First-principles data

| compound | symmetry | system | theory | remark | result | observed |
|---|---|---|---|---|---|---|
| orthorhombic Ni2ZnGa | Pmm2, #25 | +0.75% uniaxial strain along [001] | DFT (PBE) | - | mean atomic volume 12.3 Å^3/atom | - |
| Pd2GeAl | C222 | - | DFT (PBEsol) | - | formation enthalpy -0.44 eV/atom | - |
| Sc5Al3N8 | Pm | - | PET-OMat-S (machine-learned potential) | - | isotropic shear modulus μ (Hill approximation) 142.0 GPa; E_Hill 346.9 GPa | - |
| hexagonal hafnium monocarbide | P63/mmc, #194 | - | rVV10 | - | density of states N(E) averaged over approximately EF ± 0.2 eV 0.086 states/eV per atom | - |
| monoclinic gallium niobate | P21/c, #14 | - | r2SCAN meta-GGA | - | average distance from the Ga site to its 6 nearest neighbors 2.017 angstrom | - |
| rhombohedral InAl3P2As2 | R3m, #160 | at 2 GPa | DFT (PBEsol) | - | mean atomic volume 22.3 Å^3/atom | - |
| InAlN2 | P3m1 | - | DFT (PBE) | - | calculated band gap 1.02 eV | Al0.5In0.5N (alloy, wurtzite, P63mc): optical gap = 2.56 eV (film, sputtered on sapphire, degenerate n-type 10^20-10^21 cm-3, Burstein-Moss shifted) |
| SnBiSbTe4 | - | free-standing 2D crystal, +3% biaxial strain in its plane | DFT (PBEsol) | without LO-TO splitting | top zone-centre optical mode 152 1/cm | - |
| trigonal Sb2GaAs3 | P3m1, #156 | - | DFT (PBEsol) | - | mean atomic volume 29.3 Å^3/atom | - |
| B20 PtAl | - | - | DFT (PBEsol) | doubtful | density of states N(E) averaged over approximately EF ± 0.2 eV 0.166 states/eV per atom | - |
| ZnGeO2 | Cmc21 | on the lattice of SnGeO2 | HSE06@PBE | - | calculated band gap 1.70 eV | - |
| YSc2N3 | I4/mmm | -0.75% biaxial strain in the (110) plane | DFT (PBEsol) | - | density of states N(E) averaged over approximately EF ± 0.2 eV 0.026 states/eV per atom; strain energy per atom 2.101 meV per atom; average in-plane normal stress (+ tensile, − compressive) -3.438 GPa | - |
| Sb2Se2Te | R3m | -1.5% biaxial strain in the (0001) plane | PBE+D3(BJ) | - | lowest zone-center optical phonon frequency (negative if imaginary) 51.50 1/cm | - |
| orthorhombic HfSiCSn | Pmm2, #25 | on the lattice of GeSiCSn | revTPSS | - | density of states N(E) averaged over approximately EF ± 0.2 eV 0.718 states/eV per atom | - |
| orthorhombic Ti3GeO8 | Cmmm, #65 | +2.4% biaxial strain in the (010) plane | SCAN | - | calculated smallest valence-to-conduction band gap at the same k-point 1.685 eV | - |
| Mg2SSe | P3m1 | - | PBE0@PBE | - | calculated smallest valence-to-conduction band gap at the same k-point 4.522 eV | - |
| GeSi3O8 | P3 | -0.5% biaxial strain in the (0001) plane | PET-OMAD-S (machine-learned potential) | - | mean atomic volume 16.2 Å^3/atom | - |
| TaSi2CGe2 | P3m1 | - | WC | - | calculated band gap 0.00 eV | - |
| orthorhombic Cs2CoSe2 | Ibam, #72 | - | DFT (PBE) | not the ground state | net spin moment 0.60 Bohr magnetons per atom | - |
| rock-salt ZrC | Fm-3m | - | r2SCAN meta-GGA | - | total density of states (TDOS) at EF 0.134 states/eV per atom | - |
| tetragonal In5Bi3 | I4/mcm, #140 | - | DFT-LDA | - | a 8.227 angstrom; unit cell dimension c 12.77 angstrom; mass density 9.232 g/cm^3; mean nearest-neighbour distance 3.159 angstrom; distance from bismuth to the closest atom in its first coordination shell 3.123 angstrom; maximum distance from Bi to its first-shell neighbors 3.544 angstrom | a = 8.544, c = 12.68 Å (X-ray powder diffraction) |
| tetragonal Ga3P2Sb | I-4m2, #119 | - | PBEsol0 | - | calculated band gap 1.84 eV | Ga3P2Sb (alloy, F-43m): band gap = 1.7 eV (film, spectroscopic ellipsometry) |
| cubic SiGeC4P8 | P-43m, #215 | - | DFT (PBE) | - | density of states N(E) averaged over approximately EF ± 0.4 eV 0.646 states/eV per atom | - |
| delta′-dititanium nitride | - | at 2.5 GPa | GFN1-xTB (tight binding) | - | mean atomic volume 12.1 Å^3/atom | Ti2N (I41/amd) at ambient pressure: volume = 12.58 Å³/atom (diffraction) |